Formula; Space group; Method; Volume [Å³/atom]; expt.
manganese nickel silicide (Mn2Ni3Si3); P63/mcm; r2SCAN; 12.9; -
sodium lithium gold oxide (Na4LiAu3O4); Pmn21; r2SCANh; 16.4; -
rubidium tin arsenide (Rb2SnAs2); Ibam; HSE06; 37.1; volume = 36.15 Å³/atom (diffraction)
palladium molybdenum oxide (PdMoO4); C2/c; r2SCAN; 13.3; -
lithium nickel oxide (LiNi4O5); C2/m; r2SCAN+U; 8.9; -
H2 Na1 O4 P1; Fdd2; r2SCAN+rVV10; 9.6; H2 Na1 O4 P1 (P21/c): volume = 10.36 Å³/atom (30 K, diffraction)
Cs5Cu4O9; Imm2; r2SCAN; 23.9; -
F2 O1 Ti1; P-6m2; r2SCAN; 15.1; -